DFT results

At the PBE level, TaTiRu2Rh2Co2 (Pmmm) (2 + 2 superlattice) shows a formation energy of -0.33 eV per atom.
At the WC level, TiMoSi2 (P-6m2) shows a formation energy of -0.42 eV per atom.
At the r2SCAN level, NbCoPtAl (Pmmm) shows a formation energy of -0.40 eV per atom.
At the LDA level, HCdOBr (P6_3mc) (remark: doubtful: it includes the strain energy of another functional's geometry) shows a formation energy of -1.25 eV per atom.
At the PET-OMat-S (machine-learned potential) level, beta-SrSi2 (I41/amd) shows a formation energy of -0.37 eV per atom. In experiments on it, the formation enthalpy is -120.9 kJ/mol (298 K, Knudsen effusion mass spectrometry and weight loss).
According to LDA, a sheet of Bi2SeTe2 has a formation energy of -0.19 eV per atom.
At the r2SCAN level, TaVC (P3m1) (remark: doubtful: it includes the strain energy of another functional's geometry) shows a formation energy of -0.60 eV per atom.
At the r2SCAN level, Zr4C2SeS (P-6m2) (1 + 1 superlattice) shows a formation energy of -1.51 eV per atom.
At the PET-OMat-S (machine-learned potential) level, NiPdGeSi (Pm) (periodic 2/2 multilayer) shows a formation energy of -0.40 eV per atom.
At the r²SCAN+D3(BJ) level, Ge4S3Se4Te (P3m1) shows a formation energy of -0.17 eV per atom.
At the PBE level, CrN (P6_3/mmc) (remark: doubtful: it includes the strain energy of another functional's geometry) shows a formation energy of -0.47 eV per atom. Experiment gives CrN (Fm-3m) a formation enthalpy of -28.26 kcal/mol (298 K).
At the PET-MAD-S 1.6 (machine-learned potential) level, Ag5CuInSn (Pmm2) (periodic 1/1 multilayer) shows a formation energy of 0.03 eV per atom.
At the r2SCAN level, YNiCo (Imma) (remark: doubtful: it includes the strain energy of another functional's geometry) shows a formation energy of -0.21 eV per atom.
According to AM05, HfTiNbN3 (P3m1) has a formation energy of -1.79 eV per atom.
According to PBEsol, Al2GaP3 (P3m1) has a formation energy of -0.52 eV per atom.
At the PBE+D3 level, a sheet of GaTe shows a formation energy of -0.31 eV per atom.
At the PBE level, MoWN2 (P-3m1) (periodic 3/3 multilayer) shows a formation energy of -0.28 eV per atom.
According to PBEsol, Ni2Pd2SiGe3 (Pm) (periodic 1/1 multilayer) has a formation energy of -0.46 eV per atom.
According to r2SCAN, PtRuNi2Ge4 (Pm) (remark: doubtful: it includes the strain energy of another functional's geometry) has a formation energy of -0.32 eV per atom.
At the r2SCAN level, MgLaScO4 (P4/nmm) (2 + 2 superlattice) shows a formation energy of -3.34 eV per atom.
At the PBE level, PtNiGe2 (Pmc2_1) shows a formation energy of -0.39 eV per atom.
At the r2SCAN level, cubic perovskite AlLaO3 shows a formation energy of -3.62 eV per atom. In experiments on La2Al2O6 (R-3c), the formation enthalpy is -3588 kJ/mol, or -3.7185 eV/atom (298 K).
At the SevenNet-0 (machine-learned potential) level, Li2SrTaNbO7 (P4/mmm) (2 + 2 superlattice) shows a formation energy of -2.74 eV per atom.
At the SevenNet-l3i5 (machine-learned potential) level, HfZrO4 (Pc) shows a formation energy of -3.45 eV per atom.